crystal, space group, system, method, remark, result, lab value
TiUCrO6, No. 149, -, r2SCAN, -, bulk modulus 214 GPa, -
VCu2AgSe4, No. 111, temperature: 300, Boltzmann equation in r²SCAN, -, r2SCAN direction-averaged lattice thermal conductivity κ_L at room temperature 3.6 W/(m K); 300 K lattice thermal conductivity (LTC) in the lowest-κ direction from r2SCAN Boltzmann transport calculations 2.62 W/(m K); κ_L anisotropy (max/min) at room temperature from the r²SCAN phonon BTE 1.54; r2SCAN Boltzmann-equation mean phonon linewidth relative to frequency at room temperature 2.20 %; fraction of the phonon thermal conductivity carried by interband tunneling at room temperature (r2SCAN BTE) 1.55 %, -
ZnCd2Mg4Li14Si7Te28, No. 82, (105) slab, r2SCAN, perhaps lowered by a distortion, surface energy per unit area 0.40 J/m2, -
CdSmCsTe3, No. 63, -, r²SCAN+rVV10, -, atomic volume 37.9 Å^3/atom, "volume = 37.87 Å³/atom (293 K, diffraction)"
Hf4O5N2, I4cm, -, HSE06, -, theoretical E_g^dir 4.22 eV, -
HoCoSi, Pnma, -, r2SCAN, 4f moments left out, magnetic moment per atom 0.00 μ_B/atom, -
CrMn4SiB2, I4/mcm, -, r2SCAN, -, heat of formation -0.34 eV per atom, -
LiSc3O3N, Pm-3m, -, PBEsol, -, bulk modulus 191 GPa, -
Tm2O2(O2), C2/m, temperature: 300, Boltzmann equation in the hybrid HSE06, -, "Tr(κ_ph)/3 at room temperature at the HSE06 level 18.5 W/(m K); HSE06-BTE phonon thermal conductivity at room temperature, minimised over all directions 16.25 W/(m K); max/min LTC anisotropy at room temperature (DFT-HSE06 + BTE) 1.21; mean ratio of phonon linewidth to phonon frequency at room temperature from the Boltzmann equation with HSE06 force constants 1.27 %; coherence fraction κ_C/κ_L at room temperature (HSE06, BTE) 0.93 %", -
Nb3Er3Sr4Ba2O18, No. 12, -, HSE06, 4f levels left out, theoretical E_gap 4.74 eV, -
InPSe2S2, No. 1, -, DD-r²SCANH with spin-orbit coupling, -, theoretical E_gap 3.27 eV, -
Hf2CS MAX phase, P63/mmc, -, r2SCAN, -, theoretical density 11.21 g/cm³; energy above the convex hull of competing phases -45 meV atom⁻¹; energy of cohesion 7.31 eV per atom; N(E_F) 0.14 per eV per atom, -